formula, space group, case, method, remark, electron effective mass [mₑ], experiment
antifluorite dilithium telluride, -, pressurized to 0.5 GPa, DFT (r2SCAN), -, 0.35, -
barium disulfide, C2/c, shear strain of +6.75% between the [100] and [010] directions, DFT (r2SCAN), doubtful, 0.47, -
Ga3Al2P2As3, R3m, -, DFT (PBE), -, 0.07, -
GaInZn₂O₅, P6₃/mmc, ε_biax = +1.5% in the (0001) plane, DFT (PBE), -, 0.18, unstrained GaInZn2O5 (P63/mmc): electron mass = 0.2 m_e (Seebeck coefficient against carrier density)
H4MnO2Br2, C2/m, +1% uniaxial strain along [010], r²SCAN+rVV10, not the ground state; doubtful, 1.86, -
ZnGeCl₆, R-3, -, r²SCAN+D3(BJ), -, 0.58, -
ordered BaZr₀.₅Ti₀.₅O₃, Fm-3m, "uniaxially strained by +1.5% along [110], zero transverse strain", DFT (r2SCAN), doubtful: the result may have an error that comes from the set-up or the analysis, 0.67, -
RbAgO, I4/mmm, -, TPSS, -, 0.55, -
anhydrous cadmium sulfate, F-43m, pressurized to 1.5 GPa, DFT (PBEsol), -, 0.54, -
Zn₃S₂Se, Cm, -, SCAN, -, 0.17, -
ordered Na₀.₅Li₀.₅H, P4/mmm, "+2% biaxial strain parallel to (001), zero out-of-plane strain", DFT (r2SCAN), -, 0.48, -
Ti₂Ag₂Rb₂PN₃, Fmm2, -, PW91, -, 0.45, -
Mg2GeO2S2, Cm, -1.2% biaxial strain in the (001) plane, DFT (PBEsol), -, 0.30, -
SiO2, P6422, +1.5% biaxial strain in the (0001) plane, DFT (PBE), -, 0.52, "SiO2 (amorphous): electron mass = 0.5 m_e (film, tunnelling effective mass, thermally grown thin oxide, Fowler-Nordheim tunnelling)"
AlGa₅N₆, R3, -, DFT (PBE), -, 0.20, -
Si₂GeO₆, C2, "+3% biaxial strain parallel to (001), zero out-of-plane strain", DFT (PBE), -, 0.55, -
SnSSe, -, "atomically thin sheet, uniaxially strained in-plane by +2.25%, normal to a shortest lattice vector, remaining dimensions unchanged", DFT (PBE), -, 0.37, -
ordered Sn₀.₅Si₀.₅C, P3m1, -, DFT (PBEsol), -, 0.39, -
cubic zirconium(IV) oxide, Fm-3m, -, DFT (PBEsol), -, 0.80, -
Ga6Al2P7As, P3m1, -, WC, -, 0.29, -
ordered Sn₀.₂Si₀.₈C, P3m1, uniaxially strained by -2% along [1-100], optB88-vdW, -, 0.38, -
cubic potassium hexabromostannate(IV), Fm-3m, "+1.6% biaxial strain parallel to (001), zero out-of-plane strain", DFT (PBEsol), -, 0.31, -
ordered ZnSe₀.₅Te₀.₅, P3m1, "uniaxially strained by -3.6% along [0001], zero transverse strain", PBE+D3(BJ), -, 0.12, -
8H-carborundum, -, uniaxially strained by -3% along [0001], DFT (LDA), -, 0.38, "unstrained SiC (alpha, wurtzite, P63mc): electron mass = 0.6 m_e (300 K)"
Li2PtF6, P42/mnm, +3% biaxial strain in the (001) plane, DFT (PBE), doubtful, 2.50, -
HfMnO₃, R3c, -, DFT (PBEsol), not the ground state; doubtful, 2.73, -
Al6P4AsSb, Cm, -, PBE+D4, doubtful, 0.34, -
BaSrTi2O6, Pm, -, DFT (PBE), -, 0.78, -
ordered Cd₀.₅Zn₀.₅S₀.₇₅Se₀.₂₅, P3m1, uniaxially strained by +3.6% along [1-100], DFT (PBEsol), -, 0.12, -
ordered Ge₁.₅Si₁.₅N₄, R3, -, GLLB-SC, -, 0.34, -
MgGeO₂, Pnma, -, rev-vdW-DF2, -, 0.59, -
GaScMg₃O₆, R3m, -, mBJ, -, 0.67, -